Relaxed structures from a DFT study of interstitial Mo in Nb2O5 (C2/c)

They can include metastable forms and reference structures, such as a clean host or a free molecule. Learned potentials proposed many of the starting structures, and made any amorphous part.

A periodic cell (MoNb20O50, charge +6), relaxed in r2SCAN with forces of up to 0.16 eV/Å left:
71
Lattice="6.3972 -7.3394 0.0298 -7.8231 -2.4465 5.3619 -4.9713 -7.3394 -5.4214" pbc="T T T"
Nb -0.724 -13.646 -4.223
Nb -3.56 -11.166 -4.044
O -5.334 -6.892 -4.047
Nb -3.528 -6.171 -4.04
O -1.715 -15.081 -3.399
O -1.718 -10.188 -3.392
O -4.235 -9.537 -2.896
O 2.158 -12.005 -2.784
O -0.643 -12.555 -2.498
O -7.011 -10.127 -2.5
O -0.747 -7.709 -2.4
O -3.166 -11.85 -2.015
O 3.198 -9.415 -2.001
O -3.26 -6.998 -1.97
Nb -1.509 -10.673 -1.47
Nb -7.957 -8.802 -1.411
Nb -4.262 -8.581 -1.386
O -6.095 -7.776 -1.374
O 0.304 -5.359 -1.373
Nb -4.19 -13.41 -1.342
O -5.937 -12.652 -1.292
Nb 2.232 -10.909 -1.323
O 0.346 -10.337 -1.295
Nb 1.997 -6.189 -1.275
Nb -1.479 -6.149 -1.27
Nb -6.579 -5.94 -0.845
O -2.124 -14.283 -0.694
O -8.828 -11.868 -0.699
O 3.955 -6.966 -0.667
O -2.477 -4.543 -0.653
O -2.48 -9.309 -0.588
O -4.779 -14.943 -0.163
O -4.966 -10.033 -0.194
O 1.372 -7.699 -0.201
O 1.404 -2.791 -0.156
O -4.951 -5.277 -0.123
O -1.361 -11.963 0.053
O -1.43 -2.158 0.202
O -7.779 -14.373 0.265
O -7.787 -9.483 0.264
O -1.478 -7.042 0.315
O -3.841 -12.587 0.726
O -10.334 -10.169 0.694
O 2.448 -5.307 0.69
O -3.962 -2.836 0.719
O -4.042 -7.614 0.823
O -6.618 -6.68 1.225
Nb -8.505 -11.014 1.347
O -0.37 -4.508 1.349
Nb -2.096 -3.669 1.286
O -6.733 -11.782 1.355
Nb -4.976 -11.014 1.351
O -0.371 -9.353 1.43
Nb 1.404 -8.642 1.393
Nb -8.645 -6.168 1.43
Nb -2.102 -8.577 1.485
Mo -4.806 -6.229 1.709
O -3.157 -10.133 2.045
O -9.534 -7.726 2.043
O -3.217 -5.264 2.006
O -5.694 -9.504 2.489
O -5.67 -4.612 2.506
O 0.775 -7.074 2.561
O -8.444 -5.165 2.919
O -2.165 -7.578 3.01
O -4.72 -6.964 3.397
O -4.692 -2.115 3.416
Nb -2.784 -10.957 4.02
O -1.053 -10.19 4.109
Nb -5.736 -3.752 4.124
Nb -2.731 -6.036 4.186

A periodic cell (MoNb48O120, charge +6), relaxed in r2SCAN with forces of up to 0.14 eV/Å left:
169
Lattice="-12.7944 0 -0.0595 -3.5454 7.3394 -10.813 -3.5454 -7.3394 -10.813" pbc="T T T"
O -17.46 -0.371 -20.959
O -7.48 0.437 -20.258
O -10.273 -0.381 -19.642
O -12.802 0.286 -19.165
O -15.628 -0.278 -18.687
O -11.758 -2.093 -18.273
O -18.171 0.363 -18.258
Nb -9.936 -1.275 -17.65
O -8.185 -0.46 -17.589
Nb -16.39 1.272 -17.557
Nb -12.846 1.292 -17.65
O -14.603 2.021 -17.615
Nb -6.412 -1.176 -17.536
O -10.967 0.355 -16.967
O -17.371 -2.062 -16.932
O -17.399 2.824 -16.933
O -13.5 -0.271 -16.472
O -7.083 -2.738 -16.416
O -7.117 2.191 -16.381
O -9.953 -2.178 -16.073
O -16.367 0.305 -16.015
O -9.958 2.734 -16.023
O -12.461 -2.82 -15.583
O -12.49 2.066 -15.556
O -6.093 -0.354 -15.512
Nb -10.684 1.026 -15.131
Nb -13.502 -1.275 -14.96
O -8.865 -4.462 -14.923
Nb -10.636 -3.776 -14.95
Nb -7.052 -3.758 -14.903
O -15.288 -1.983 -14.923
Nb -17.068 -1.262 -14.894
O -8.909 0.46 -14.851
Nb -7.085 1.204 -14.857
O -15.315 2.862 -14.882
Nb -17.116 3.651 -14.885
Nb -13.561 3.527 -14.847
O -11.664 -0.403 -14.278
O -11.657 4.512 -14.26
O -5.306 -2.808 -14.198
O -5.317 2.079 -14.165
O -14.216 -4.629 -13.76
O -7.825 -2.173 -13.754
O -14.146 0.262 -13.723
O -14.169 5.144 -13.7
O -7.835 2.685 -13.625
O -17.036 -5.182 -13.374
O -10.558 -2.788 -13.368
O -10.592 2.114 -13.367
O -17.069 -0.296 -13.332
O -17.074 4.614 -13.344
O -13.216 -2.13 -12.855
O -13.136 2.809 -12.869
O -6.794 5.284 -12.851
O -6.79 -4.519 -12.834
O -6.81 0.334 -12.785
Nb -11.46 3.994 -12.36
Nb -11.386 -6.086 -12.17
Nb -7.829 -6.071 -12.193
O -9.605 -5.351 -12.201
Nb -14.276 -3.755 -12.169
Nb -4.968 -3.686 -12.174
O -16 -2.899 -12.201
Nb -11.493 -1.495 -12.249
Nb -7.708 -1.309 -12.195
O -9.611 -0.478 -12.186
Nb -14.204 1.249 -12.198
Nb -4.989 1.22 -12.152
O -15.962 1.938 -12.206
Nb -7.728 3.787 -12.163
O -9.604 4.366 -12.159
Nb -14.246 6.211 -12.216
Nb -4.981 6.23 -12.198
Nb -10.122 1.334 -11.719
O -12.051 0.373 -11.588
O -12.403 -4.541 -11.533
O -6.01 -2.074 -11.468
O -6.014 2.803 -11.504
O -12.394 5.34 -11.496
O -14.951 -5.221 -11.038
O -8.558 -2.696 -11.001
O -14.712 -0.294 -11.037
O -8.52 2.05 -10.98
O -14.892 4.625 -11.047
O -8.525 7.044 -11.048
O -11.291 2.686 -10.831
O -11.381 -7.031 -10.611
O -4.976 -4.618 -10.618
O -11.37 -2.218 -10.609
O -5.027 0.267 -10.593
O -4.976 5.202 -10.633
O -13.796 2.09 -10.161
O -7.504 -5.249 -10.143
O -13.882 -2.849 -10.139
O -7.513 4.495 -10.146
O -7.581 -0.278 -10.027
O -10.171 0.639 -9.627
Nb -5.618 3.693 -9.564
Nb -14.955 -6.202 -9.459
O -10.295 -4.458 -9.466
Nb -8.525 -3.722 -9.474
Nb -14.858 -1.309 -9.495
O -3.88 2.897 -9.485
Nb -14.899 3.698 -9.486
O -10.32 5.355 -9.491
Nb -8.541 6.079 -9.503
Nb -5.722 -6.155 -9.449
Nb -12.1 -3.784 -9.443
O -3.867 -1.992 -9.44
Nb -5.631 -1.3 -9.426
Nb -12.174 1.227 -9.412
Nb -12.085 6.131 -9.426
Mo -8.365 1.103 -9.134
O -6.748 2.056 -8.851
O -13.133 -5.291 -8.817
O -6.71 -2.79 -8.821
O -13.038 -0.365 -8.824
O -13.089 4.538 -8.829
O -9.205 2.719 -8.364
O -2.851 -4.614 -8.281
O -9.234 -2.167 -8.307
O -2.781 0.295 -8.344
O -2.834 5.172 -8.284
O -5.707 -5.174 -7.915
O -12.083 -2.763 -7.924
O -5.711 -0.255 -7.909
O -12.008 2.185 -7.918
O -5.671 4.553 -7.941
O -14.586 -2.068 -7.479
O -8.27 0.376 -7.468
O -14.538 2.806 -7.48
O -8.219 -4.525 -7.434
Nb -6.398 -3.638 -6.754
Nb -2.841 -3.62 -6.757
O -4.627 -2.889 -6.768
Nb -12.767 -1.234 -6.766
O -11.002 -0.448 -6.809
Nb -2.733 1.235 -6.789
O -4.532 2.039 -6.754
Nb -9.247 3.722 -6.799
Nb -12.809 3.764 -6.76
O -11.001 4.458 -6.801
Nb -9.307 -1.36 -6.681
Nb -6.249 1.31 -6.749
O -7.392 2.788 -6.158
O -7.423 -2.067 -6.115
O -13.799 0.347 -6.148
O -3.556 -0.276 -5.656
O -9.92 2.159 -5.662
O -10.014 -2.797 -5.612
O -12.779 2.731 -5.256
O -12.766 -2.174 -5.211
O -6.337 0.324 -5.208
O -8.906 -0.369 -4.763
O -2.521 -2.788 -4.701
O -2.49 2.066 -4.724
O -5.325 -1.987 -4.072
Nb -7.072 -1.194 -4.122
Nb -3.555 -1.216 -4.101
O -11.705 0.434 -4.099
Nb -13.471 1.178 -4.113
Nb -9.927 1.185 -4.122
O -1.733 -0.361 -3.392
O -8.133 2.073 -3.439
O -4.259 0.302 -2.932
O -7.128 -0.32 -2.523
O -9.635 0.362 -2.047
O -12.465 -0.39 -1.42
O -2.465 0.373 -0.707

A periodic cell (MoNb20O50, charge +3, atomic moments summing to 2.8 μB), relaxed in r2SCAN with forces of up to 0.13 eV/Å left:
71
Lattice="6.3972 -7.3394 0.0298 -7.8231 -2.4465 5.3619 -4.9713 -7.3394 -5.4214" pbc="T T T"
Nb -0.752 -13.603 -4.142
Nb -3.578 -11.118 -4.007
O -5.346 -6.887 -4.048
Nb -3.544 -6.185 -4.034
O -1.728 -15.077 -3.399
O -1.686 -10.193 -3.377
O 2.163 -11.97 -2.827
O -4.186 -9.53 -2.848
O -7.013 -10.113 -2.503
O -0.635 -12.604 -2.407
O -0.721 -7.665 -2.438
O -3.171 -11.874 -2.002
O 3.194 -9.4 -1.988
O -3.242 -6.98 -1.983
Nb -1.462 -10.753 -1.454
Nb -7.987 -8.799 -1.454
O -6.09 -7.814 -1.426
O 0.337 -5.322 -1.387
Nb -4.207 -13.428 -1.35
O -5.959 -12.692 -1.3
Nb 2.229 -10.915 -1.336
O 0.367 -10.285 -1.318
Nb -4.219 -8.548 -1.31
Nb -1.43 -6.124 -1.289
Nb 2.086 -6.072 -1.313
O -2.214 -14.303 -0.728
O -8.821 -11.853 -0.677
O -2.431 -9.356 -0.651
Nb -6.561 -6.058 -0.692
O -2.454 -4.528 -0.672
O 3.961 -6.951 -0.624
O -4.817 -14.967 -0.167
O -4.978 -10.07 -0.209
O 1.413 -7.621 -0.197
O -4.932 -5.217 -0.209
O 1.399 -2.783 -0.136
O -1.367 -11.969 0.092
O -7.804 -9.492 0.223
O -1.436 -2.161 0.207
O -7.787 -14.365 0.294
O -1.401 -7.012 0.281
O -3.881 -12.587 0.711
O -10.339 -10.178 0.709
O -3.917 -7.732 0.686
O 2.457 -5.28 0.742
O -3.971 -2.833 0.707
O -6.776 -6.801 1.188
Nb -8.499 -11.026 1.34
O -0.415 -9.315 1.322
Nb 1.345 -8.632 1.331
Nb -2.147 -3.745 1.328
O -6.727 -11.775 1.366
Nb -4.961 -11.003 1.36
Nb -8.667 -6.16 1.444
O -0.36 -4.485 1.36
Nb -2.21 -8.519 1.458
Mo -4.843 -6.162 1.637
O -3.158 -10.148 2.044
O -9.563 -7.728 2.032
O -3.097 -5.253 2.07
O -5.678 -9.486 2.491
O 0.753 -7.086 2.547
O -5.699 -4.652 2.556
O -8.481 -5.169 2.937
O -2.104 -7.61 3.026
O -4.716 -2.116 3.375
O -4.616 -6.981 3.493
Nb -2.812 -10.947 4.073
O -1.063 -10.198 4.107
Nb -5.745 -3.738 4.125
Nb -2.791 -6.067 4.175

A periodic cell (MoNb48O120, charge +3, atomic moments summing to 2.8 μB), relaxed in r2SCAN:
169
Lattice="-12.7944 0 -0.0595 -3.5454 7.3394 -10.813 -3.5454 -7.3394 -10.813" pbc="T T T"
O -17.457 -0.374 -20.956
O -7.482 0.424 -20.255
O -10.277 -0.372 -19.635
O -12.799 0.286 -19.161
O -15.63 -0.276 -18.704
O -11.751 -2.077 -18.266
O -18.172 0.362 -18.262
Nb -9.953 -1.246 -17.617
O -8.187 -0.445 -17.57
Nb -16.378 1.276 -17.569
Nb -12.825 1.281 -17.638
O -14.593 2.015 -17.606
Nb -6.42 -1.18 -17.548
O -17.399 2.822 -16.953
O -17.389 -2.066 -16.945
O -10.981 0.361 -16.937
O -13.516 -0.285 -16.489
O -7.105 -2.738 -16.421
O -7.115 2.17 -16.403
O -9.95 -2.174 -16.053
O -16.368 0.298 -16.036
O -9.968 2.729 -16.029
O -12.49 2.075 -15.556
O -12.47 -2.815 -15.549
O -6.096 -0.364 -15.519
Nb -10.697 1.082 -15.052
Nb -13.521 -1.274 -14.966
O -8.876 -4.464 -14.904
Nb -10.653 -3.781 -14.945
Nb -7.077 -3.737 -14.892
O -15.302 -1.996 -14.935
Nb -17.082 -1.269 -14.902
O -8.911 0.469 -14.861
Nb -7.092 1.196 -14.869
O -15.308 2.892 -14.919
Nb -17.1 3.645 -14.903
Nb -13.543 3.597 -14.91
O -11.684 -0.403 -14.29
O -11.652 4.496 -14.254
O -5.296 -2.827 -14.214
O -5.31 2.084 -14.204
O -14.173 0.257 -13.755
O -14.228 -4.646 -13.744
O -7.8 -2.19 -13.727
O -7.81 2.732 -13.69
O -14.176 5.162 -13.715
O -17.04 -5.199 -13.383
O -10.594 -2.794 -13.361
O -17.074 -0.293 -13.357
O -17.071 4.621 -13.365
O -10.6 2.069 -13.301
O -13.246 -2.135 -12.866
O -13.15 2.809 -12.88
O -6.788 5.295 -12.851
O -6.785 -4.546 -12.837
O -6.806 0.35 -12.816
Nb -11.53 -1.478 -12.265
Nb -11.456 3.942 -12.342
Nb -11.384 -6.09 -12.173
Nb -7.821 -6.089 -12.186
O -9.605 -5.363 -12.188
Nb -14.284 -3.759 -12.158
Nb -4.97 -3.702 -12.177
O -16.002 -2.91 -12.221
Nb -7.695 -1.277 -12.158
O -9.633 -0.504 -12.227
Nb -14.194 1.247 -12.225
Nb -4.978 1.247 -12.158
O -15.955 1.962 -12.239
Nb -7.743 3.777 -12.192
O -9.607 4.395 -12.184
Nb -14.254 6.201 -12.211
Nb -4.987 6.189 -12.164
O -12.16 0.363 -11.629
Nb -10.122 1.262 -11.576
O -12.411 -4.546 -11.536
O -5.996 -2.112 -11.537
O -6.005 2.818 -11.518
O -12.397 5.319 -11.504
O -8.501 2.113 -11.079
O -14.905 4.63 -11.056
O -14.964 -5.235 -11.037
O -8.568 -2.742 -11.028
O -14.77 -0.279 -11.047
O -8.525 7.036 -11.033
O -11.32 2.699 -10.808
O -11.382 -7.045 -10.618
O -4.972 -4.632 -10.617
O -11.395 -2.204 -10.623
O -4.955 0.299 -10.618
O -4.986 5.187 -10.639
O -13.914 -2.851 -10.152
O -7.463 -0.413 -10.152
O -13.837 2.097 -10.182
O -7.508 -5.259 -10.135
O -7.51 4.497 -10.14
O -10.341 0.551 -9.675
Nb -14.961 -6.211 -9.456
O -10.32 -4.446 -9.47
Nb -12.124 -3.763 -9.455
Nb -8.537 -3.72 -9.481
O -3.933 -1.967 -9.534
Nb -14.968 -1.318 -9.522
O -3.876 2.911 -9.481
Nb -5.669 3.627 -9.488
Nb -14.913 3.682 -9.501
O -10.319 5.349 -9.484
Nb -8.531 6.061 -9.489
Nb -5.728 -6.155 -9.447
Nb -5.778 -1.227 -9.443
Nb -12.227 1.196 -9.401
Nb -12.087 6.114 -9.434
Mo -8.405 1.183 -9.224
O -13.138 -5.289 -8.824
O -6.724 -2.826 -8.804
O -13.101 -0.379 -8.815
O -6.643 2.084 -8.784
O -13.096 4.538 -8.833
O -2.862 -4.62 -8.293
O -9.238 -2.157 -8.33
O -2.821 0.284 -8.332
O -9.238 2.727 -8.311
O -2.837 5.182 -8.293
O -5.707 -5.188 -7.907
O -12.106 -2.76 -7.932
O -5.677 -0.283 -7.883
O -12.048 2.173 -7.909
O -5.653 4.608 -7.935
O -14.623 -2.078 -7.495
O -14.575 2.809 -7.489
O -8.226 -4.53 -7.432
O -8.19 0.362 -7.364
Nb -6.415 -3.625 -6.763
Nb -2.85 -3.624 -6.765
O -4.632 -2.9 -6.764
Nb -12.794 -1.211 -6.789
Nb -9.247 -1.206 -6.777
O -11.023 -0.452 -6.832
Nb -6.34 1.284 -6.755
Nb -2.796 1.256 -6.792
O -4.58 2.015 -6.756
Nb -9.258 3.719 -6.787
Nb -12.816 3.754 -6.768
O -11.031 4.464 -6.788
O -13.823 0.352 -6.158
O -7.425 -2.079 -6.107
O -7.41 2.812 -6.12
O -9.963 -2.724 -5.616
O -3.564 -0.277 -5.646
O -9.945 2.16 -5.634
O -12.796 2.73 -5.258
O -12.795 -2.167 -5.24
O -6.357 0.317 -5.188
O -2.533 -2.797 -4.717
O -8.917 -0.373 -4.736
O -2.513 2.073 -4.728
O -5.329 -1.99 -4.068
Nb -7.082 -1.207 -4.115
Nb -3.55 -1.229 -4.1
O -11.728 0.428 -4.116
Nb -13.502 1.168 -4.127
Nb -9.947 1.171 -4.108
O -1.75 -0.361 -3.411
O -8.14 2.066 -3.427
O -4.276 0.289 -2.924
O -7.135 -0.322 -2.517
O -9.641 0.36 -2.036
O -12.462 -0.401 -1.42
O -2.47 0.368 -0.702
